TaCu in No. 221 | vdW-DF2 | cell volume per atom 16.0 Å³ per atom
Ge2TeSe in No. 26 | rev-vdW-DF2 | heat of formation -0.14 eV per atom
Al2TeS in No. 69 | LDA | average DOS within approximately ±0.2 eV of the Fermi level 0.106 states/eV per atom
ScInAl2O6 in R3 | PBE | calculated direct band gap 3.593 eV
La2VMoN4 in P-6m2, +1% biaxial strain in the (0001) plane | PET-MAD-S 1.6 (machine-learned potential) (remark: doubtful: the cell isn't fully relaxed) | cell volume per atom 12.6 Å³ per atom
ScZnAlO4 in R3m, -2% biaxial strain in the (0001) plane | HSE06+D3(BJ)-ATM | calculated E_gap 5.10 eV
TiNb in No. 166 | LDA (remark: doubtful: it includes the strain energy of another functional's geometry) | heat of formation 0.19 eV per atom
CeB6 in Pm-3m | MACE-MPA-0 (machine-learned potential) | cell volume per atom 10.0 Å³ per atom; vs expt.: volume = 10.11 Å³/atom (100 K, diffraction)
SnGe4SeTe4 in No. 160, -2.4% biaxial strain in the (0001) plane | rVV10 | hole eff. mass (directional harmonic avg.) 0.219 m_0 | strain-induced change in total energy 8.228 meV/atom | average in-plane stress (tensile positive) -1.889 GPa
HgTe in P3221 | LDA | cell volume per atom 29.0 Å³ per atom; vs expt.: HgTe (F-43m): volume = 34.01 Å³/atom (diffraction)
Sb2Ga2PAs3 in No. 8 | SevenNet-0 (machine-learned potential) | cell volume per atom 25.4 Å³ per atom
Ba2BiNbO6 in No. 123 | MACE-MPA-0 (machine-learned potential) | cell volume per atom 16.4 Å³ per atom
P2O2Te in No. 139 | PBEsol | density ρ 5.336 g cm⁻³ | average nearest-neighbor distance 2.229 angstrom | lattice parameter a 3.481 angstrom | c-axis lattice parameter 11.38 angstrom | average Te-site bond length (22 nearest neighbors) 3.310 angstrom
Ga4N2PAs in No. 156, +0.75% uniaxial strain along [0001] | MACE-MPA-0 (machine-learned potential) | cell volume per atom 16.8 Å³ per atom
MnBi2Se2Te2 in No. 160, +2% biaxial strain in the (0001) plane, other dimensions held | rev-vdW-DF2 | average nearest-neighbor distance 2.913 angstrom | shortest Te nearest-neighbour distance 2.946 angstrom | maximum first-shell Te–neighbour separation r_max 3.278 angstrom
WMoSeSTe2 in No. 156, -0.8% uniaxial strain along [11-20] | HSE06 | calculated E_gap 0.97 eV